Simulation summary

CaSnP2 (I-42d); r2SCAN; average volume per atom 26.9 Å³ per atom
YNiSb (P63/mmc); PET-OMat-S (machine-learned potential); average volume per atom 21.1 Å³ per atom [observed: YNiSb (F-43m): volume 20.96 Å³/atom (diffraction)]
Zr2AlC MAX phase; PBEsol; average volume per atom 17.0 Å³ per atom
Rb2CaCl2I2 (I4/mmm), P = 3 GPa; PBEsol; average volume per atom 32.5 Å³ per atom
HfPdAuIn (Imm2); PBEsol; average volume per atom 17.9 Å³ per atom
MgTiAu2 (P63/mmc); r2SCAN; average volume per atom 18.0 Å³ per atom
SbN2SeS (C2/m); PBEsol+D3(BJ); average volume per atom 22.4 Å³ per atom
ordered Cd0.8Zn0.2S0.2Te0.8 (Cm); PBEsol; average volume per atom 30.7 Å³ per atom
Sn2TiS2Se4 (P-3m1), (0001) biaxial strain, ε = +3%; rVV10; average volume per atom 25.4 Å³ per atom
SrAgO2 (P4/mmm); r2SCAN; average volume per atom 14.8 Å³ per atom
Sc2CrAuC (P4/mmm), P = 4 GPa; r2SCAN+rVV10; average volume per atom 15.5 Å³ per atom
Sr2MgAlIn2 (Cm), +2.25% uniaxial deformation along [010]; r2SCAN+D3(BJ); average volume per atom 28.6 Å³ per atom